First-principles data

1. P2SSe2 (C2/m), pressurized to 0.5 GPa: r2SCAN+rVV10 (remark: doubtful) electron band mass 0.32 m_0
2. TiSnCl6 (Fm-3m): GGA-PBEsol theoretical E_gap 1.46 eV
3. NiPdSrSi5 (Imm2): GGA-PBEsol E_f -0.33 eV per atom
4. TiZnMgO4 (Cm): r²SCAN theoretical E_gap 2.79 eV
5. Ag2SmGe2 (I4/mmm), -1% biaxial strain parallel to (001): r²SCAN density of states within about 0.2 eV of the Fermi energy 0.889 states/eV per atom, spin polarization ratio near the Fermi energy 70.24 %, largest local spin magnetic moment μ_spin 5.327 Bohr magnetons, strain-induced change in total energy 0.252 meV/atom, ⟨σ∥⟩ (tension positive) -1.162 GPa
6. Ca3SeTe2 (P-3m1): GGA-PBEsol bulk modulus K 44 GPa
7. SbTaO4 (Cmc21): GGA-PBEsol E_f -2.24 eV per atom
8. V2MgO6 (P-31m): GGA-PBEsol cell volume per atom 10.1 A^3/atom; vs measured: V2MgO6 (C2/m): volume 11.28 Å³/atom (diffraction)